First-principles data

Compound, Symmetry, System, Functional, Remark, Result, measured
alpha-quartz SiO2, P3121, -, non-SCC DFTB (tight binding), -, isotropic shear modulus μ (Hill approximation) 35.27 GPa; Hill-averaged Young's modulus 71.65 GPa; energy per atom referenced to the P3221 structure 0.00 meV per atom; polycrystalline Poisson's ratio ν (Hill average) 0.016; longitudinal sound speed in the polycrystalline material 5.148 km s⁻¹; polycrystalline transverse sound velocity 3.611 km s⁻¹, "shear modulus = 44.3 GPa (295 K, Voigt-Reuss-Hill average of measured elastic constants), Young's modulus = 76 GPa (quartz, single crystal, whisker, along whisker axis), Poisson's ratio = 0.084 (single crystal, Hill average of measured single-crystal constants), longitudinal speed of sound = 5736 m/s (quartz), transverse speed of sound = 4.09 km/s (295 K, Voigt-Reuss-Hill average of measured elastic constants)"
In6PAs3Sb2, "P3m1, #156", -, PBE, -, a 4.440 angstrom; c-axis length 21.80 angstrom; ρ 5.301 g/cc; mean NN distance 2.689 angstrom; minimum first-shell distance around As 2.675 angstrom; longest As bond length in the first coordination shell 2.702 angstrom, -
SnGe3, "P6_3mc, #186", -, LAK, doubtful: it includes the strain energy of another functional's geometry, formation enthalpy 0.07 eV/atom, -
Re3Fe3Ni2, "Amm2, #38", -, MACE-MPA-0 (machine-learned potential), -, volume 12.6 Å3/atom, -
SnSiGe2, "R3m, #160", (0001)-plane biaxial strain: -3%, PBE, -, volume 24.9 Å3/atom, -
Cs2TlGaI3F3, "R3m, #160", -, PET-MAD-S 1.6 (machine-learned potential), -, volume 34.8 Å3/atom, -
InGa4N5, "I-4m2, #119", -, PBEsol, -, volume 12.1 Å3/atom, -
CoNiSi4, "R-3m, #166", +1.5% [0001] uniaxial strain, PBE, -, average transverse strain -0.332 %, -